{"formula": "Ca2Zn3Al", "sg": "P63/mmc", "xc": "HSE06", "volume [Å3/atom]": 21}
{"formula": "magnesium hexafluorotitanate (MgTiF₆)", "sg": "R3̄, no. 148", "case": "Bi substituting for Mg, 1 in 4", "xc": "r2SCAN", "remark": "doubtful: the cell may not be fully relaxed", "relative change in volume per atom [%]": -3.981}
{"formula": "Cd3HgSeTe3", "sg": "Cm", "case": "(010) surface, 4.5 Å film", "xc": "r2SCAN", "calculated band gap [eV]": 2.1}
{"formula": "TiV₅W₆", "sg": "Immm, no. 71", "xc": "PET-OMAD-S (machine-learned potential)", "G_VRH [GPa]": 50.82, "modulus of elasticity (Hill average) [GPa]": 141.8, "ν (Hill average)": 0.395, "polycrystalline longitudinal elastic wave velocity vl [km/s]": 4.660, "polycrystalline transverse sound velocity [km/s]": 1.940, "ΘD (elastic) [K]": 268.5}
{"formula": "MgSc₄Al₅", "sg": "P4/mmm, no. 123", "case": "(110) surface, 4.5 Å film", "xc": "HSE06", "remark": "doubtful: it includes the strain energy of another functional's geometry", "E_surf [J/m2]": 1.1}
{"formula": "CdSbO₂Cl", "sg": "P2₁/m, no. 11", "case": "(110) surface, 9.9 Å film", "xc": "HSE06", "average nearest-neighbor distance ⟨dNN⟩ [angstrom]": 2.159, "slab thickness between the outermost nuclei [angstrom]": 9.070, "minimum nearest-neighbour distance [angstrom]": 1.951}
{"formula": "BaCuO2", "sg": "P3121", "case": "neutral O vacancy, 36-atom cell", "xc": "PBEsol", "density of states within about 0.4 eV of the Fermi energy [states/eV per atom]": 0.576}
{"formula": "Hf₂AsP", "sg": "R3̄m, no. 166", "xc": "r2SCAN", "density of states within about 0.4 eV of the Fermi energy [states/eV per atom]": 0.391}
{"formula": "FeSi-type ruthenium monosilicide", "sg": "P2₁3, no. 198", "case": "Ir substituting for Ru, 6.25% Ir", "xc": "r2SCAN", "a [angstrom]": 4.710, "average distance from the dopant site to its 13 nearest neighbors [angstrom]": 2.709, "relative change in volume per atom [%]": 0.341}
{"formula": "AuInTe₂", "sg": "Pbcn, no. 60", "case": "neutral Li interstitial, 32-atom cell", "xc": "HSE06+D3(BJ)", "calculated widest band gap in the vicinity of the Fermi level [eV]": 1.549, "calculated E_LUMO − E_HOMO [eV]": 0.000}
{"formula": "TaIr", "sg": "Pmma, no. 51", "measured": "a = 13.661, b = 2.83, c = 4.803 Å (diffraction, on the paper's own axes)", "xc": "r2SCAN", "a [angstrom]": 13.78, "b lattice parameter [angstrom]": 2.862, "c [angstrom]": 4.824}
{"formula": "SrAg₆Sn₂", "sg": "P4/mmm, no. 123", "case": "Pd substituting for Ag (14-fold site), 1 in 24", "xc": "r²SCAN+SOC", "density of states within about 0.4 eV of the Fermi energy [states/eV per atom]": 0.291}
{"formula": "double perovskite MgLa₂ZrO₆", "xc": "RS-DDH", "calculated widest band gap in the vicinity of the Fermi level [eV]": 6.515, "calculated E_LUMO − E_HOMO [eV]": 6.515}
{"formula": "Ti₃Co₂Al₃", "sg": "P6̄2m, no. 189", "xc": "PET-OMat-S (machine-learned potential)", "ΔHf [eV atom⁻¹]": -0.5}
{"formula": "IrPTe", "sg": "Pca2₁, no. 29", "xc": "PBEsol", "bulk modulus K [GPa]": 172}
{"formula": "Sr₄Mg₃Zn₂", "sg": "C2/m, no. 12", "xc": "r2SCAN", "minimum nearest-neighbour distance [angstrom]": 2.875}
{"formula": "CaV₃O₈", "sg": "C2/m, no. 12", "case": "(110) surface, 4.7 Å film", "xc": "r²SCAN+rVV10", "E_surf [J/m2]": 0.6}
{"formula": "Ni₄Au₂Cu₂Ag", "sg": "Cm, no. 8", "xc": "EAM (force field)", "volume [Å3/atom]": 13}
{"formula": "SrMgPd₂Ga", "sg": "I4̄m2, no. 119", "case": "(100) surface, 8.4 Å film", "xc": "HSE06", "work function Φ [eV]": 3.5}
{"formula": "MgZn₂S₂Se", "sg": "Cm, no. 8", "case": "In substituting for Mg, 1 in 6", "xc": "PBEsol+D3", "remark": "doubtful: the moment doesn't fit the electron count, so bands are partly filled on this k-mesh", "net spin magnetization integrated over the cell [μB]": 0.889, "max. atomic spin moment ms [μB]": 0.278}
{"formula": "ThPt₂B₂C", "sg": "I4/mmm, no. 139", "case": "(100) surface, 5.7 Å film", "xc": "r2SCAN", "average nearest-neighbor distance ⟨dNN⟩ [angstrom]": 1.909, "slab thickness between the outermost nuclei [angstrom]": 3.966, "minimum nearest-neighbour distance [angstrom]": 1.475}
{"formula": "scheelite-type LuVO4", "sg": "I41/a", "case": "Pb substituting for V, 1 in 4", "measured": "undoped LuVO4 (I41/amd): band gap = 3.76 eV (optical absorption)", "xc": "HSE06", "calculated widest band gap in the vicinity of the Fermi level [eV]": 3.363, "calculated E_LUMO − E_HOMO [eV]": 0.041, "net spin magnetization integrated over the cell [μB]": 0.998, "max. atomic spin moment ms [μB]": 0.265}
{"formula": "SnZrS2Se2", "sg": "P-1", "xc": "vdW-DF-C09", "density of states within about 0.4 eV of the Fermi energy [states/eV per atom]": 0.219}
{"formula": "FeZn₂", "sg": "I4/mmm, no. 139", "case": "(110) surface, 3.6 Å film", "xc": "r2SCAN", "E_surf [J/m2]": 1.4}
{"formula": "Ta5WMo6", "sg": "Immm", "case": "(001) surface, 20.3 Å film", "xc": "HISS", "density of states within about 0.2 eV of the Fermi energy [states/eV per atom]": 0.565}
{"formula": "Hf₆ZnSn₂", "sg": "P6̄2m, no. 189", "case": "(101̄0) surface, 13.2 Å film", "xc": "HISS", "remark": "doubtful: it includes the strain energy of another functional's geometry", "E_surf [J/m2]": 2.1}
{"formula": "Ca2Pt2Pd2P3", "sg": "I-4m2", "case": "neutral Pd-on-P antisite (4-fold site), 36-atom cell, from the pure elements", "xc": "PBEsol", "remark": "doubtful: it relaxed to a cell whose proportions differ from the given one's by over 8%", "E_f [eV]": 3.4}
{"formula": "BaMg2FeH8", "sg": "P-3m1", "case": "(10-10) surface, 7.8 Å film", "xc": "HISS", "electron affinity (EA) [eV]": 1.3}
{"formula": "LaCu₂GeSi", "sg": "I4mm, no. 107", "case": "In substituting for Si, 1 in 5", "xc": "r2SCAN", "substitution energy E_sub [eV]": 0.7}
{"formula": "TiTa", "sg": "Cmmm, no. 65", "xc": "HISS", "density of states within about 0.2 eV of the Fermi energy [states/eV per atom]": 1.067}
{"formula": "HfPdNiAl", "sg": "P6̄m2, no. 187", "case": "(112̄0) surface, 4.1 Å film", "xc": "HISS", "work function Φ [eV]": 4.4}
{"formula": "RbLiCrO₄", "sg": "P6₃, no. 173", "case": "S substituting for O (5-fold site), 1 in 24", "xc": "r2SCAN", "a [angstrom]": 5.405, "c [angstrom]": 9.423, "average nearest-neighbor distance at the doped site [angstrom]": 2.082, "relative change in volume per atom [%]": 4.098}